PdNiGa (space group P4/nmm, tetragonal)
functional: PBEsol
lowest optical phonon at the zone centre (negative if imaginary): 84.52 cm⁻¹
resistivity from phonons at 300 K (in the basal plane): 10.04 μΩ cm
resistivity from phonons at 300 K (along c): 11.13 μΩ cm
electron-phonon coupling constant λ: 0.238
electrons' mean free path at 300 K: 9.777 nm

D019 Fe₃Ga (space group P6₃/mmc, hexagonal), +0.8% [0001] uniaxial strain
functional: HSE06
remark: doubtful
lowest optical phonon at the zone centre (negative if imaginary): 83.35 cm⁻¹

RbK₄AuAs₂ (space group R3̄m, rhombohedral)
functional: HISS
calculated smallest direct gap: 1.986 eV

La₂PtNiZn₄ (space group Amm2, orthorhombic), in the La₂PtAuZn₄ lattice
functional: HSE12
calculated band gap: 0.0 eV

Li₂SrTiO₄ (space group I4̄2m, tetragonal)
functional: PBEsol
hole mass (harmonic mean over directions): 2.729 m_e
shear modulus (Hill average): 40.50 GPa
Young's modulus (Hill average): 104.9 GPa
elastic constant C11: 184.5 GPa
elastic constant C12: 55.19 GPa

indium phosphide (InP) (space group P6̄m2, hexagonal)
functional: PBEsol
volume: 21 Å³ per atom
measured: InP (F-43m): volume 25.41 Å³/atom (diffraction)

stannite copper zinc germanium selenide (space group I4̄2m, tetragonal), -1.2% [100] uniaxial strain
functional: HSE06
calculated smallest direct gap: 0.868 eV
energy relative to the unstrained cell: 0.500 meV/atom
uniaxial stress, positive in tension: -0.608 GPa
measured: unstrained Cu2ZnGeSe4 (I-4): band gap 1.38 eV (powder, diffuse reflectance)

La₃BiSe₃ (space group C2/m, monoclinic)
functional: PBEsol
energy of formation: -1.6 eV per atom

Cd₃ZnS₂Se₂ (space group P3m1, trigonal)
functional: PBEsol+D3
volume: 25 Å³ per atom

Sc₃GaAlN₅ (space group R3m, rhombohedral), +1.5% [0001] uniaxial strain
functional: PBEsol
volume: 13 Å³ per atom

delafossite copper indium oxide, -1.5% [112̄0] uniaxial strain
functional: r2SCAN
energy relative to the unstrained cell: 1.400 meV/atom
uniaxial stress, positive in tension: -2.197 GPa

ScTiRe₄ (space group F4̄3m, cubic)
functional: r2SCAN
remark: without LO-TO splitting
top optical phonon: 271 cm⁻¹